Computed values

AgCu2In in R-3m, at 4.5 GPa / GGA-PBEsol / computed E_g: 0.00 eV
lithium ditungstate in P-1, +1% biaxial strain in the (001) plane / HSE06@PBE / computed E_g: 5.34 eV; vs measured: unstrained Li2W2O7 (P-1): optical gap 4.03 eV (powder, absorption onset in UV-Vis diffuse reflectance)
Cd3Zn3S5Se in Cm, +1% biaxial strain in the (001) plane / GLLB-SC / computed E_g: 2.56 eV
Ga3AlO6 in R3, +3% biaxial strain in the (0001) plane / PBE+D3(BJ) / computed E_g: 2.44 eV; vs measured: Al0.5Ga1.5O3 (alloy, monoclinic beta, C2/m): band gap 5.15 eV (film, XPS energy loss onset)
B2 RuTa in Pm-3m / LDA+SOC / computed E_g: 0.00 eV
Ga2ScN3 in P63mc / GW (G0W0@PBE) / computed E_g: 3.04 eV
MoSSe in P63mc / PBE+D3(BJ) (remark: doubtful: the k-points may have missed a band edge, or a crossing of bands) / computed E_g: 0.69 eV; vs measured: MoSSe (Janus 1H monolayer, P3m1): optical gap 1.75 eV (monolayer, 77 K, photoluminescence)
ZrTi3Si3Ge in Pm, -1.5% biaxial strain in the (010) plane / r2SCAN meta-GGA / computed E_g: 0.00 eV